Q: What does DFT (PBE) give for calcium fluoride (CaF2) (space group P4_2/mnm) (biaxial ε_∥ = +1.2%, (001) plane)?
A: The calculated band gap is 6.74 eV.
Measurements on unstrained CaF2 (Fm-3m) find a band gap of 12.0 eV.

Q: What does RPBE give for PdTi3Si4 (space group Pm)?
A: The energy of formation is -0.56 eV/atom.

Q: What does DFT (PBEsol) give for NiZr2 (space group I4/mcm) (external pressure of 4.5 GPa)?
A: The density of states within about 0.2 eV of the Fermi level is 0.984 states/eV per atom and the melting point is 1411 K.
As measured, NiZr2 (I4/mcm) at ambient pressure has a melting point of 1200 °C.

Task: estimate the DFT (LDA) result for L12 GaNi3.
Answer: density of states within about 0.2 eV of the Fermi level 1.075 states/eV per atom, mean Fermi velocity 2.118 10⁵ m/s, spin polarisation near the Fermi level -33.87 % and largest spin moment on one atom 0.243 μB

Task: estimate the WC result for VNbC2 (space group P4/mmm).
Answer: density of states within about 0.4 eV of the Fermi level 0.512 states/eV per atom

Task: estimate the DFT (r2SCAN) result for GeSiO4 (space group I-4) (biaxial ε_∥ = +2.25%, (001) plane).
Answer: energy relative to the unstrained cell 1.066 meV/atom and mean in-plane stress, positive in tension 0.899 GPa

Task: estimate the B3LYP result for titanium dioxide (TiO2) (space group P4_2/nmc).
Answer: calculated band gap 4.23 eV
As measured, TiO2 (phase not stated) has a band gap of 3.0 eV (298 K).

Task: estimate the WC result for MoW2Ta (space group P2/m) (-2% uniaxial deformation along [010]).
Answer: density of states within about 0.2 eV of the Fermi level 0.379 states/eV per atom and mean Fermi velocity 7.785 10⁵ m/s